First-principles data

When H2TaNbO6 in R-3 is calculated with DFT-HSE06, the calculated smallest direct gap is 3.960 eV. When Li2GeWO6 in R-3 (+3.6% biaxial strain in the (10-10) plane) is calculated with GW (G0W0@PBEsol), the calculated smallest direct gap is 4.078 eV. We ran DFT-PBEsol on Al4O5 in Cmcm and found that its calculated smallest direct gap is 1.106 eV. We ran DFT-HSE06 on zinc-blende HgS and found that its calculated smallest direct gap is 0.317 eV. Experimentally, HgS (F-43m) has an optical gap of 0.54 eV (film, absorption edge from transmission and reflection). We ran PBE+D3(BJ) on a 2D sheet of PbI2 (isotropic in-plane strain of +1%) and found that its calculated smallest direct gap is 2.908 eV. When a sheet of InGaTe2 is calculated with DFT-PBE, the calculated smallest direct gap is 1.327 eV. We ran DFT (LDA) on Zn2Na2SiSe in P4mm (biaxial ε∥ = +3%, (001) plane) (remark: doubtful: the gap is so narrow that the bands may be crossed or inverted) and found that its calculated smallest direct gap is 0.281 eV. We ran HSE03 on Hf2SiGeO8 in Imm2 and found that its calculated smallest direct gap is 4.019 eV. When GaIn3Se2S2 in R3m (biaxial ε∥ = +0.8%, (0001) plane) is calculated with rev-vdW-DF2, the calculated smallest direct gap is 0.265 eV. We ran GW (G0W0@PBE) on SnSSe in P-3m1 (+1% biaxial strain in the (0001) plane) and found that its calculated smallest direct gap is 1.592 eV. We ran DFT-r2SCAN on GaN (biaxial ε∥ = -0.5%, (0001) plane) and found that its calculated smallest direct gap is 2.339 eV. Measurements on unstrained GaN (P63mc) find a band gap of 3.39 eV (bulk). When SnGeSiN4 in Cm is calculated with WC, the calculated smallest direct gap is 1.087 eV. We ran DFT-PBE on orthorhombic tridymite (SiO2) in C222_1 (+0.5% strain applied along the [100] axis) and found that its calculated smallest direct gap is 5.553 eV. Experimentally, unstrained SiO2 (P42/mnm) has an optical gap of 8.75 eV (single crystal, 290 K, optical absorption threshold). We ran GFN1-xTB (tight binding) on SnPbGe2Si16 in Pm (+4.5% biaxial strain in the (001) plane) (remark: doubtful: the gap is so narrow that the bands may be crossed or inverted) and found that its calculated smallest direct gap is 0.026 eV. We ran GW (G0W0@PBE) on AlGa2As3 in P3m1 and found that its calculated smallest direct gap is 1.238 eV. When LiRbS in P6_3/mmc is calculated with GW (G0W0@PBE), the calculated smallest direct gap is 4.163 eV.